DFT results

Compound; Symmetry; Case; Functional; Remark; Result
Al2Ge2O7; C2/c; (11-1) surface; r²SCAN+rVV10; -; ionization potential 8.31 eV
Tb3GaS2 (terbium gallium sulfide); No. 12; -; HSE; -; formation energy per atom -1.67 eV per atom
KAu2Cd4 intermetallic; No. 136; neutral vacancy on the Cd sublattice (VCd); r²SCAN; -; vacancy-induced Δμ_tot 0.00 μ_B
NaInSi2O6; No. 15; -; HSE; -; formation energy per atom -2.49 eV per atom
CaHfN2 (calcium hafnium nitride); No. 166; -; HSE; -; total magnetic moment per atom 0.00 Bohr magnetons per atom
Ba5Bi3O; I4/mcm; -; r²SCAN+rVV10; -; "shear modulus G 20 GPa; tensile modulus 49 GPa"
Lu6Ge4O17; P2/c; -; an estimate of Ce³⁺'s light (r²SCAN+U ΔSCF and a learned potential's force constants, scaled to measurement); -; estimated Ce³⁺ 5d→4f emission energy 2.63 eV
WRh intermetallic; No. 51; -; r²SCAN; -; total magnetic moment per atom 0.00 Bohr magnetons per atom
Ti3RhN (titanium rhodium nitride); No. 63; Si interstitial defect (Si_{i}); r²SCAN; sensitive to the k-mesh; E_bind (single Si interstitial) -2.04 eV
Pd4Ge (palladium germanide); No. 2; -; GGA-PBEsol; -; "theoretical density 11.36 g/cm^3; E_compound − E_competing phases 22 meV atom⁻¹; DOS at E_F 0.52 per eV per atom"
V6MnGa; Pm-3; (110) surface; r²SCAN; -; surface energy σ 2.76 J/m²
RhGeTe4; C2/m; -; r²SCAN+rVV10; -; bulk modulus B_0 56 GPa
Zr2Ge (zirconium germanide); No. 140; (312)-oriented surface; DFT-LDA; -; work function 3.96 eV
HfNb3C4 (hafnium niobium carbide); No. 221; -; DFT-LDA; -; "shear modulus G 222 GPa; tensile modulus 539 GPa"
La2YO3 (lanthanum yttrium oxide); No. 164; -; r²SCAN+rVV10; -; total magnetic moment per atom 0.00 Bohr magnetons per atom
Sm5Ir3 intermetallic; No. 130; -; r²SCAN; -; formation energy per atom -0.78 eV per atom